First-principles data

Task: estimate the DFT-r2SCAN result for MgHf2Au3 in P4/mmm, no. 123 (remark: without LO-TO splitting).
Answer: maximum zone-center phonon frequency (no LO-TO splitting) 229 1/cm

Task: estimate the DFT-PBEsol result for Ba2MgSeO6 in Fm-3m, no. 225.
Answer: lowest optical-branch frequency at the BZ center (negative for an imaginary mode) 134.6 1/cm

Q: What does PET-MAD-S 1.6 (machine-learned potential) give for LiSe2 in P21/c?
A: The cell volume per atom is 24.1 Å³ per atom.

Task: estimate the DFT-HSE06 result for digallium tritelluride (Ga2Te3) in I4_1md, no. 109.
Answer: computed E_gap 1.72 eV
In the lab, Ga2Te3 (F-43m) shows a band gap of 1.3 eV.

Q: What does r2SCAN+D3(BJ)+SOC give for monoclinic arsenic(III) telluride (-3% [001] uniaxial strain)?
A: The energy relative to the unstrained structure is 3.045 meV/atom and the uniaxial stress σ (positive in tension) is -1.115 GPa.

Q: What does TASK give for diantimony trioxide (Sb2O3) in P2_1/c, no. 14 (-2.4% equibiaxial strain in (010))?
A: The computed minimum direct band gap is 3.605 eV.
In experiments on unstrained Sb2O3 (Pccn), the band gap is 3.32 eV (powder, UV-Vis diffuse reflectance).

Task: estimate the DFT-PBEsol result for NbV2Mo3 in C2/m, no. 12.
Answer: ΘD (elastic) 404.5 K

Task: estimate the DFT-PBEsol result for ZrPd3Au2 in Cmmm, no. 65.
Answer: cell volume per atom 16.1 Å³ per atom

Q: What does GW (G0W0 from HSE06) give for ScAlN2 in P2/m, no. 10?
A: The computed E_gap is 2.32 eV.

Task: estimate the DFT-HSE06 result for InGaBAlP4 in Pm, no. 6 (-3.6% [001] uniaxial strain).
Answer: computed E_gap 1.26 eV

Task: estimate the SevenNet-l3i5 (machine-learned potential) result for LaAuSeTe in R-3m, no. 166 (constrained to the LaAgSeTe lattice).
Answer: lowest optical-branch frequency at the BZ center (negative for an imaginary mode) 27.62 1/cm

Task: estimate the DFT-PBEsol result for ZrTiHfN3 in Imm2.
Answer: E_f -1.88 eV/atom

Q: What does DFT-r2SCAN give for ScInAl2N4 in P-4m2, no. 115?
A: The lowest optical-branch frequency at the BZ center (negative for an imaginary mode) is 119.6 1/cm, the isotropic average of the lattice thermal conductivity tensor at room temperature is 65.89 W/(m·K), the lattice contribution to the thermal conductivity normal to the c axis at room temperature is 85.01 W/(m·K), the c-axis phonon thermal conductivity κph at room temperature is 27.64 W/(m·K) and the mean κ_lat of the monoisotopic crystal at room temperature is 66.13 W/(m·K).

Q: What does LDA (VWN) give for Sc6BiSb2S3 in C2/m, no. 12?
A: The computed E_gap is 0.00 eV.

Q: What does DFT-r2SCAN give for InAl2PAs2 in I-4m2, no. 119?
A: The lowest optical-branch frequency at the BZ center (negative for an imaginary mode) is 70.87 1/cm, the isotropic average of the lattice thermal conductivity tensor at room temperature is 22.40 W/(m·K), the lattice contribution to the thermal conductivity normal to the c axis at room temperature is 26.18 W/(m·K) and the mean κ_lat of the monoisotopic crystal at room temperature is 22.44 W/(m·K).

Q: What does GW (G0W0 from r2SCAN) give for RbCrF6 in R-3, no. 148 (-2.4% equibiaxial strain in (0001))?
A: The computed E_gap is 3.15 eV.

Task: estimate the DFT-PBEsol result for CsInBr2 in R-3m, no. 166 (remark: without LO-TO splitting).
Answer: maximum zone-center phonon frequency (no LO-TO splitting) 89 1/cm

Task: estimate the DFT-r2SCAN result for ZrTa2C2 in Immm, no. 71.
Answer: density ρ 11.36 g/cc, avg. NN distance rNN 2.205 Å, length of lattice vector a 3.239 Å, lattice constant b 4.339 Å, unit-cell edge length c 9.930 Å and mean Zr-site bond distance (CN = 4) 2.335 Å

Q: What does rigid-ion Morse (force field) give for aluminium oxide (Al2O3) in R3m, no. 160 (-1.5% equibiaxial strain in (0001))?
A: The cell volume per atom is 8.6 Å³ per atom.
Experimentally, unstrained Al2O3 (R-3c) has a volume of 8.53 Å³/atom (diffraction).

Task: estimate the DFT-HSE06 result for BeMgSi2P4 in I-4, no. 82.
Answer: me* 0.36 m_e

Task: estimate the DFT-HSE06 result for La4N3 in Pm-3m, no. 221.
Answer: Poisson's ratio (Hill) 0.250, polycrystalline P-wave velocity 5.329 km/s, vt (polycrystal) 3.078 km/s and ΘD (elastic) 369.9 K

Q: What does DFT-PBEsol give for Ag2HgSnS4 in I-42m, no. 121 (-0.5% [001] uniaxial strain)?
A: The computed E_gap is 0.00 eV.
Experimentally, unstrained Ag2HgSnS4 (orthorhombic) has a band gap of 1.45 eV (77 K).

Task: estimate the DFT-PBEsol result for Ca2SnSe2S in Imm2.
Answer: cell volume per atom 25.0 Å³ per atom

Q: What does DFT-r2SCAN give for potassium hexafluoroniobate (KNbF6) in Fm-3m, no. 225 (remark: without LO-TO splitting)?
A: The maximum zone-center phonon frequency (no LO-TO splitting) is 679 1/cm.

Task: estimate the DFT-PBEsol result for Na6OSI2 in Fm-3m, no. 225.
Answer: bulk modulus B0 26 GPa

Q: What does WC give for V2NiSi2 in P4/mbm, no. 127?
A: The electronic DOS in a window of about ±0.2 eV centered on the Fermi energy is 0.858 states/eV per atom.

Q: What does DFT-HSE06 give for MgTe in F-43m (+2.4% uniaxial strain along [001], other dimensions held)?
A: The computed minimum direct band gap is 3.109 eV.
Experimentally, unstrained MgTe (F-43m) has a band gap of 3.6 eV.

Q: What does MACE-MPA-0 (machine-learned potential) give for CuNiCo4 in F-43m, no. 216 (constrained to the TiNiCo4 lattice) (remark: without LO-TO splitting)?
A: The maximum zone-center phonon frequency (no LO-TO splitting) is 379 1/cm.

Task: estimate the DFT-PBEsol result for Ca3Fe2CuO6 in C2/m.
Answer: bulk modulus B0 116 GPa

Task: estimate the DFT-r2SCAN result for Rb4Sr4AsPBi2 in I4mm (remark: without LO-TO splitting).
Answer: maximum zone-center phonon frequency (no LO-TO splitting) 189 1/cm

Q: What does DFT-r2SCAN give for LaEuPd6Au4 in Immm, no. 71 (remark: without LO-TO splitting)?
A: The maximum zone-center phonon frequency (no LO-TO splitting) is 234 1/cm.

Task: estimate the MS2 result for Cs2Na2STe in P4mm, no. 99 (remark: doubtful: it includes the strain energy of another functional's geometry).
Answer: E_f -1.12 eV/atom